In experiments on unstrained Si (open-framework Si24, Cmcm), the band gap is 1.3 eV (quasidirect). According to DD-r²SCANH, open-framework silicon (Si24) (+1% biaxial strain in the (010) plane) has a calculated band gap Eg of 1.07 eV.
According to SCAN, ScNi2Si2 (I4/mmm, tetragonal) has a calculated band gap Eg of 0.00 eV.
As measured, unstrained FeGe2 (I4/mcm) has a band gap of 0 eV (metallic, no gap). At the PBEsol level, FeGe2 (I4/mcm) (-2.4% uniaxial strain along [001], other dimensions held) shows a calculated band gap Eg of 0.00 eV.
According to r²SCAN0, TiSnPtS6 (R3, rhombohedral) (at 4 GPa) has a calculated band gap Eg of 1.76 eV.
According to PBEsol, TaZrN2 (Pmc21, orthorhombic) has a calculated band gap Eg of 0.00 eV.
At the HSE06 level, Co3N (P6322) shows a calculated band gap Eg of 0.00 eV.
According to r2SCAN, Cd6S5Se (P31m) has a calculated band gap Eg of 1.52 eV.
According to PBEsol, In2Al (C2/m, monoclinic) has a calculated band gap Eg of 0.00 eV.
At the MS1 level, In4NP3 (Pmm2, orthorhombic) shows a calculated band gap Eg of 0.00 eV.
At the M06-SX level, Pb3CdSe2Te2 (R3m, rhombohedral) (on the lattice of Hg3CdSe2Te2) shows a calculated band gap Eg of 0.37 eV.
At the vdW-DF-cx level, Ti4IrZn3 (P4/mmm, tetragonal) (on the lattice of Sc4IrZn3) shows a calculated band gap Eg of 0.00 eV.
At the HSE06 level, BaCa3Se4 (P4/mmm, tetragonal) (at 6 GPa) shows a calculated band gap Eg of 2.57 eV.
At the MS2 level, Na2HgSiSe4 (I-42m, tetragonal) shows a calculated band gap Eg of 1.13 eV.
At the WC level, HgCd3O4 (Pmmm, orthorhombic) (+3% uniaxial strain along [010], other dimensions held) shows a calculated band gap Eg of 0.00 eV.
According to HSE12s, AgPt3 (Pmmm, orthorhombic) has a calculated band gap Eg of 0.00 eV.
Experiment gives unstrained C (diamond, Fd-3m) a band gap of 5.5 eV (300 K). According to LDA, diamond (carbon) (+2.4% uniaxial strain along [111]) has a calculated band gap Eg of 4.06 eV.
At the PBEsol level, La2Pt4ZnAg3 (C222, orthorhombic) (+2% biaxial strain in the (100) plane) shows a calculated band gap Eg of 0.00 eV.
According to optPBE-vdW, Ga2NSb (Pmc21, orthorhombic) (-2.4% uniaxial strain along [100]) has a calculated band gap Eg of 0.00 eV.
At the HSE06 level, CdBeSSe (Pmn21, orthorhombic) shows a calculated band gap Eg of 2.98 eV.
When unstrained MgTiO3 (geikielite, R-3) is measured, the band gap is 3.7 eV. According to DD-r²SCANH+SOC, magnesium titanate (Cmcm, orthorhombic) (on the lattice of MgGeO3) has a calculated band gap Eg of 3.91 eV.
According to PBEsol+DMFT, Sc2NbAlC (P4/mmm) has a calculated band gap Eg of 0.00 eV.
In experiments on unstrained PtS2 (P-3m1), the band gap is 0.7 eV (powder, quoted from Hulliger). At the SCAN+rVV10 level, 1T-platinum disulfide (+3% biaxial strain in the (10-10) plane, other dimensions held) shows a calculated band gap Eg of 1.01 eV.
According to GW (G0W0@HSE06), Ba3MgN2O (P4/mmm, tetragonal) has a calculated band gap Eg of 1.03 eV.
When unstrained ZnTiO3 (R-3) is measured, the band gap is 3.1 eV. At the HSE06 level, zinc metatitanate (Cmc21, orthorhombic) (+3% uniaxial strain along [010], other dimensions held) shows a calculated band gap Eg of 3.98 eV.
According to rev-vdW-DF2, TiNbRu3Ga (Amm2) (+3% uniaxial strain along [001], other dimensions held) has a calculated band gap Eg of 0.00 eV.
According to HSE06, BeZnSn2P2As2 (P1, triclinic) has a calculated band gap Eg of 1.50 eV.
According to HSE06, Ce2Co2Si3Ge3 (C2, monoclinic) has a calculated band gap Eg of 0.00 eV.
Measurements on ScN (Fm-3m) find a band gap of 0.9 eV. At the LAK level, rock-salt scandium nitride shows a calculated band gap Eg of 0.59 eV.
At the SCAN level, Zr2VB4 (Immm, orthorhombic) (on the lattice of Ta2VB4) shows a calculated band gap Eg of 0.00 eV.
At the HSE06 level, HfTi2Os3Al6 (Imm2, orthorhombic) shows a calculated band gap Eg of 0.58 eV.
According to HSE06, NaHClBr (Cm, monoclinic) (+1.5% biaxial strain in the (100) plane) has a calculated band gap Eg of 5.66 eV.
According to HISS+SOC, In2GaAs2Sb (P-3m1, trigonal) has a calculated band gap Eg of 0.00 eV.